Simulation summary

According to r2SCAN+rVV10, Li2B4O7 [I41cd] has a unit cell dimension a of 9.399 Å and a unit cell dimension c of 10.250 Å. In the lab, it shows a = 9.477, c = 10.286 Å (tetragonal). At the optB88-vdW level, Hf2Au [I4/mmm] shows a unit cell dimension a of 3.240 Å and a unit cell dimension c of 11.638 Å. In the lab, it shows a = 3.231, c = 11.606 Å (diffraction). According to vdW-DF2, chiolite (Na5Al3F14) has a formation energy from the elements of -3.54 eV/atom. In experiments on Na5Al3F14 (P4/mnc), the formation enthalpy is -7580 kJ/mol (298 K, thermochemical tables). At the r2SCAN0 level, Fe2MnGa [Fm-3m] shows a volume of 14.2 Å³ per atom.